DFT results

Pb₇SSe₃Te₃ (Cm), +3% shear, axes [100] and [010] by PET-OMAD-S (machine-learned potential) (remark: doubtful: the cells may differ in a second way, such as a distortion that only some of them made, so their differences needn't come from the stated change) -> energy relative to the unstrained cell -0.282 meV/atom, shear stress 0.258 GPa
ZrRuN₂ (P4/mmm) by PW91 -> net moment 0.1 μB/atom
antimony(III) selenide, 2D sheet by PBE+D4 -> mean in-plane Young's modulus of the sheet 68.51 N/m
silver chromium disulfide (R3m), -1% (0001) biaxial strain by PBE+U -> computed band gap 0.7 eV
titania (P3₂21) by rigid-ion Morse (force field) -> volume 19 Å³/atom; vs measured: TiO2 (P42/mnm): volume 10.40 Å³/atom (diffraction)
W3MoO12 (I4mm) by DFT-LDA -> volume 14 Å³/atom
HfPbSiGeO8 (Imm2) by GGA-PBE -> hole mass (harmonic mean over directions) 1.672 m_e
HfZrBr₄Cl₄ (P2) by PBE+D3(BJ) -> computed smallest direct gap 2.940 eV